Crystal  Symmetry  Case  Functional  Remark  Result  measured
MoO3-II  P21/m  Gd substituting for Mo, 1 in 8  DD-r2SCANH  doubtful  calculated maximum bandgap in the neighbourhood of the Fermi energy 3.074 eV  undoped MoO3 (orthorhombic alpha-MoO3, Pnma): band gap 3.2 eV
LaZr2NbO8  I-4, tetragonal  Nb_Zr^0 center (4-fold site), 24-atom cell  DD-RSH-CAM  -  calculated maximum bandgap in the neighbourhood of the Fermi energy 4.109 eV; calculated occupied-unoccupied gap 0.000 eV; net spin magnetisation per cell 1 μ_B; largest local spin magnetic moment μ_spin 0.382 μ_B  -
Rb2LiAlH6  Fm-3m  K substituting for Rb, 1 in 8  HSE06  -  calculated maximum bandgap in the neighbourhood of the Fermi energy 3.315 eV; calculated occupied-unoccupied gap 3.315 eV  -
BeAg2SnS4  I-4, tetragonal  vanadium substituting for Sn, 1 in 4  LDA+U  doubtful  calculated maximum bandgap in the neighbourhood of the Fermi energy 0.578 eV  -
rock-salt silver(I) chloride  -  Hg_Ag center, 1 in 16  HSE06  -  calculated maximum bandgap in the neighbourhood of the Fermi energy 1.132 eV; calculated occupied-unoccupied gap 0.000 eV  undoped AgCl (Fm-3m): band gap 3.25 eV
ScPb2BiO6  P21/c, monoclinic  Va_Pb^0 center, 40-atom cell  PBEsol  -  calculated maximum bandgap in the neighbourhood of the Fermi energy 0.624 eV; calculated occupied-unoccupied gap 0.624 eV  -
AgZn2AlS4  I-42m, tetragonal  Ga_Al center, 1 in 4  PBEsol  -  calculated maximum bandgap in the neighbourhood of the Fermi energy 1.710 eV; calculated occupied-unoccupied gap 1.710 eV  -
Ti3Si4C7  R3m  -  LDA  -  calculated maximum bandgap in the neighbourhood of the Fermi energy 0.801 eV; calculated occupied-unoccupied gap 0.801 eV  -